Simulation summary

TiV in Imma / PET-OMat-S (machine-learned potential) / shear modulus (Hill average): 32.12 GPa / Young's modulus (Hill average): 88.97 GPa / Poisson's ratio (Hill average): 0.385 / longitudinal speed of sound in a polycrystal: 5.666 km/s / transverse speed of sound in a polycrystal: 2.451 km/s / elastic Debye temperature: 331.8 K; vs experiment: TiV (alloy, Im-3m): Debye temperature 262 K (calorimetric, low-temperature specific heat)